DFT results

* Fe$_{7}$InN$_{2}$ in Fm-3m: r²SCAN DOS near E$_{F}$ (about ±0.2 eV) 0.675 states/eV per atom, spin polarisation in the vicinity of the Fermi level -75.14 %, largest atomic spin magnetic moment 3.129 μB
* C11b NbSi2 in I4/mmm: MGGAC DOS near E$_{F}$ (about ±0.2 eV) 0.279 states/eV per atom, average Fermi velocity 7.516 10⁵ m/s
* PbGe$_{13}$Si$_{2}$ in P3m1: PET-OMAD-S (machine-learned potential) lowest q = 0 optical phonon frequency ν$_{opt}$ (minus sign if imaginary) 21.23 cm⁻¹
* Zr$_{3}$VCN$_{3}$ in P4/mmm, on the lattice of Zr3HfCN3: r²SCAN DOS near E$_{F}$ (about ±0.2 eV) 0.357 states/eV per atom, spin polarisation in the vicinity of the Fermi level 41.64 %, largest atomic spin magnetic moment 1.864 μB
* KCu$_{2}$AsO$_{4}$ in I222: HSE cell volume per atom 14.6 Å3/atom
* Ba$_{4}$PtP in P2/m: GGA-PBEsol enthalpy of formation -0.69 eV per atom
* AgCu$_{2}$AsSe$_{4}$ in I-42m, on the lattice of AgCu2SbSe4: r²SCAN DOS near E$_{F}$ (about ±0.2 eV) 0.149 states/eV per atom, G$_{H}$ 21.14 GPa, E$_{VRH}$ 55.17 GPa, elastic stiffness constant C$_{11}$ 65.63 GPa, elastic stiffness constant C$_{12}$ 39.57 GPa, elastic stiffness constant C$_{13}$ 37.82 GPa
* CaAuHg$_{3}$ in I4mm: vdW-DF3-opt2 cell volume per atom 24.8 Å3/atom
* Sn2Si4C3Ge3 in Pmm2, -1% biaxial strain in the (010) plane: GGA-PBEsol cell volume per atom 16.9 Å3/atom
* SiO$_{2}$ (silica) in P6$_{3}$22, -1% uniaxial strain along [1-100]: PBEsol+D3(BJ) calculated smallest valence-to-conduction band gap at the same k-point 6.097 eV [lab value: unstrained SiO2 (P42/mnm): optical gap = 8.75 eV (single crystal, 290 K, optical absorption threshold)]
* C$_{3}$H$_{5}$N$_{9}$ in P-1, at 3 GPa: GAM calculated smallest valence-to-conduction band gap at the same k-point 3.185 eV
* Lu4ScAl5 in P4/mmm, on the lattice of Lu4ScIn5: GGA-PBEsol DOS near E$_{F}$ (about ±0.2 eV) 0.720 states/eV per atom
* ZrSnSe$_{2}$S$_{2}$ in P-4: r²SCAN CBM effective mass 0.65 mₑ
* HfTa$_{2}$Si$_{2}$ in P4/mbm: r2SCAN-L calculated E$_{gap}$ 0.00 eV
* Hf$_{6}$Co$_{4}$Cu$_{5}$Au in Amm2, at 12 GPa: r²SCAN longest Cu–X distance (X = first-shell neighbor) 3.112 Å, relative volume change -6.603 %
* C2As2F12N2Te4 in P21/c, at 8 GPa: DSH calculated E$_{gap}$ 2.23 eV
* SrGa2 in P6/mmm: GGA-PBEsol Debye characteristic temperature from elastic data 294.0 K
* Sr4CuAuSb2 in P4/mmm, on the lattice of Sr4CuAuBi2: HSE calculated smallest valence-to-conduction band gap at the same k-point 0.457 eV
* MgLaAgPb$_{2}$ in I-4m2: TPSS enthalpy of formation -0.26 eV per atom
* RbHg$_{2}$GaTe$_{4}$ in I222, on the lattice of RbHg2InTe4: vdW-DF-cx CBM effective mass 0.23 mₑ
* Ba2LaTaO6 in P21/c, +2.4% biaxial strain in the (010) plane, other dimensions held: HSE calculated smallest valence-to-conduction band gap at the same k-point 5.048 eV, half-trace of the in-plane stress tensor (compression negative) 6.509 GPa
* Ga$_{2}$Al$_{2}$NSb$_{3}$ in P3m1: HSE DOS near E$_{F}$ (about ±0.2 eV) 0.070 states/eV per atom
* C$_{28}$H$_{24}$N$_{2}$O$_{4}$S$_{4}$ in P-1, at 0.5 GPa: HLE16 calculated E$_{gap}$ 1.11 eV
* MgHg4S2Se3 in Imm2: r²SCAN enthalpy of formation -0.46 eV per atom
* Ni$_{3}$Ag in Pm-3m: EAM (force field) G$_{H}$ 36.93 GPa, E$_{VRH}$ 100.7 GPa, elastic stiffness constant C$_{11}$ 148.1 GPa, elastic stiffness constant C$_{12}$ 109.5 GPa, elastic stiffness constant C$_{44}$ 56.87 GPa, isotropic Poisson ratio (VRH) 0.363
* NbTe (niobium monotelluride) in P6$_{3}$/mmc: GGA-PBEsol DOS near E$_{F}$ (about ±0.2 eV) 0.485 states/eV per atom, average Fermi velocity 4.009 10⁵ m/s
* rhombohedral Bi2Te3 in R-3m, +1.6% uniaxial strain along [0001]: LDA (remark: doubtful: the gap is so narrow that the bands may be inverted) hole conductivity effective mass (directional harmonic mean) 0.057 mₑ [lab value: unstrained Bi2Te3 (R-3m): hole mass = 0.21 m_e (300 K)]
* Ta$_{2}$Mn$_{3}$Al in P4/mmm, -3.6% biaxial strain in the (110) plane, other dimensions held: rMS-RPBEl calculated E$_{gap}$ 0.00 eV
* La$_{4}$ScGa$_{3}$O$_{12}$ in P-1, on the lattice of La4AlGa3O12: HSE bulk modulus B$_{0}$ 220 GPa
* FeAu$_{2}$In in Pmmm, -1.5% uniaxial strain along [100]: r²SCAN cell volume per atom 17.2 Å3/atom
* ZrCoZn$_{5}$ in P4/mmm: MACE-MPA-0 (machine-learned potential) bulk modulus B$_{0}$ 96 GPa
* Cd$_{2}$NiO$_{3}$ in P-3m1, spins up-up-down-down: LDA net magnetization 0.00 Bohr magnetons per atom